Calculations on TiPtS4 (P2/m) (at 3 GPa) with PBE+D3(BJ) (remark: without LO-TO splitting) yield a top optical phonon of 356 cm-1.
Calculations on Cd1 Cl1 N1 Zn1 (#156) with PBE+D3(BJ) (remark: without LO-TO splitting) yield a top optical phonon of 595 cm-1.
Calculations on Al2AsSb (P4/mmm) (at 1 GPa) with PET-OMAD-S (machine-learned potential) (remark: without LO-TO splitting) yield a top optical phonon of 276 cm-1.
Calculations on ordered AlP$_{0.5}$As$_{0.5}$ (#115) with PBE (remark: without LO-TO splitting) yield a top optical phonon of 403 cm-1.
With SevenNet-l3i5 (machine-learned potential), we obtain for a freestanding sheet of Bi$_{2}$Te$_{3}$ (bismuth telluride) (remark: without LO-TO splitting) a top optical phonon of 139 cm-1.
Calculations on Li1 Ni1 (#221) with PBEsol (remark: without LO-TO splitting) yield a top optical phonon of 453 cm-1.
Calculations on Al1 As3 Ga2 (#44) (+1% (001) biaxial strain) with PET-OMAD-S+D3(BJ) (machine-learned potential) (remark: without LO-TO splitting) yield a top optical phonon of 356 cm-1.
With PBE, we obtain for delta-WN (P-6m2) (remark: without LO-TO splitting) a top optical phonon of 461 cm-1.
With PBEsol, we obtain for TlBiSe$_{2}$ (thallium bismuth selenide) (#166) (remark: without LO-TO splitting) a top optical phonon of 144 cm-1.
With r2SCAN, we obtain for ZnInAlO4 (R3m) (remark: without LO-TO splitting) a top optical phonon of 695 cm-1.
With PET-OMAD-S (machine-learned potential), we obtain for gallium-I (-4.5% equibiaxial strain in (001), other strain components zero) (remark: without LO-TO splitting) a top optical phonon of 272 cm-1. As measured, unstrained Ga (Cmce) has a highest zone-centre phonon of 246 cm⁻¹ (Raman scattering).
With SevenNet-l3i5 (machine-learned potential), we obtain for BaSnTi2O6 (Amm2) (remark: without LO-TO splitting) a top optical phonon of 625 cm-1.
With PBE, we obtain for tetragonal SrZrO3 (I4/mcm) (remark: without LO-TO splitting) a top optical phonon of 775 cm-1.
Calculations on B1 In1 P2 (#115) with PBE (remark: without LO-TO splitting) yield a top optical phonon of 628 cm-1.
Calculations on ZnSiN2 (P3m1) with PBE (remark: without LO-TO splitting) yield a top optical phonon of 985 cm-1.
With PBEsol, we obtain for 2H-CuGaO2 (P63/mmc) (remark: without LO-TO splitting) a top optical phonon of 749 cm-1. Experimentally, CuGaO2 (rhombohedral delafossite, R-3m) has a highest zone-centre phonon of 729 cm⁻¹ (Raman spectroscopy).
Calculations on Li2Zn2AlSb (R3m) with MACE-MPA-0 (machine-learned potential) (remark: without LO-TO splitting) yield a top optical phonon of 311 cm-1.
Calculations on HfZrTiO6 (P3m1) with MACE-MPA-0 (machine-learned potential) (remark: without LO-TO splitting) yield a top optical phonon of 632 cm-1.
With r2SCAN, we obtain for Ni3SO6 (R3) (remark: not the ground state; without LO-TO splitting) a top optical phonon of 707 cm-1.
With r2SCAN+rVV10, we obtain for hexagonal GeSb4Te7 (P-3m1) (remark: without LO-TO splitting) a top optical phonon of 175 cm-1.
Calculations on ordered Nb$_{0.5}$Ta$_{0.5}$C (#123) with PET-OMAD-S (machine-learned potential) (remark: without LO-TO splitting) yield a top optical phonon of 606 cm-1.
Calculations on Co1 Ni1 Ru2 Si8 (#10) with PET-OMat-S (machine-learned potential) (remark: without LO-TO splitting) yield a top optical phonon of 354 cm-1.
Calculations on GeBi2SeTe3 (Imm2) with PET-OMAD-S (machine-learned potential) (remark: without LO-TO splitting) yield a top optical phonon of 165 cm-1.
Calculations on ordered VSe$_{0.5}$S$_{0.5}$ (#187) with PET-MAD-S 1.6 (machine-learned potential) (remark: without LO-TO splitting) yield a top optical phonon of 348 cm-1.